compound & space group & method & remark & enthalpy of formation [eV/atom] & lab value \\
\hline
triclinic ordered Hf$_{0.5}$Ti$_{0.5}$Ta$_{4}$Mo & P$\bar{1}$ & PET-MAD-S 1.6 (machine-learned potential) & - & -0.05 & - \\
tetragonal YHfRuAg & P4mm & DFT (PBEsol) & - & -0.38 & - \\
β-BaHfP$_{2}$O$_{8}$ & - & HSE06 hybrid DFT & - & -3.09 & - \\
PtNi3Ge2Si2 & Amm2 & r2SCAN meta-GGA & - & -0.29 & - \\
monoclinic Ga$_{2}$FeAsS$_{3}$ & Cm & DFT (PBEsol) & not the ground state & -0.32 & - \\
rhombohedral V$_{2}$AlC & R$\bar{3}$m & r2SCAN+SOC & - & -0.52 & V2AlC (P63/mmc): formation enthalpy -188.3 kJ/mol, or -0.4879 eV/atom (298 K, from measured equilibrium temperature) \\
tetragonal Ag$_{2}$CdSiSe$_{4}$ & I$\bar{4}$2m & HSE06 hybrid DFT & - & -0.47 & - \\
trigonal K$_{2}$SO$_{3}$ & P$\bar{3}$m1 & r2SCAN+D3(BJ) & - & -1.93 & formation enthalpy -273.2 kcal/mol \\
NbWSeTe3 & P3m1 & optB88-vdW & doubtful: it includes the strain energy of another functional's geometry & -0.34 & - \\
orthorhombic ordered Sr$_{0.5}$Ca$_{0.5}$Fe$_{2}$Ge$_{2}$ & Cmmm & HSE06 hybrid DFT & - & -0.28 & - \\
tetragonal ordered Hf$_{0.5}$Ti$_{2.5}$Fe$_{2}$Ni & I4/mmm & r2SCAN+rVV10 & - & -0.23 & - \\
cubic YbPdLi$_{4}$ & F$\bar{4}$3m & HSE06 hybrid DFT & - & -0.12 & - \\
Ta2Al & Fmmm & HSE06 hybrid DFT & doubtful: it includes the strain energy of another functional's geometry & -0.21 & Ta2Al (P42/mnm): formation enthalpy -34.2 kJ/mol (298 K, Knudsen effusion mass spectrometry) \\
cubic Mg$_{2}$AuRh & Fm$\bar{3}$m & MACE-MPA-0 (machine-learned potential) & - & -0.56 & - \\
tetragonal RbNa$_{2}$OCl & P4/mbm & DFT-LDA & - & -1.58 & - \\
hexagonal Ba$_{3}$NP & P6$_{3}$/mmc & DFT (PBEsol) & - & -0.80 & - \\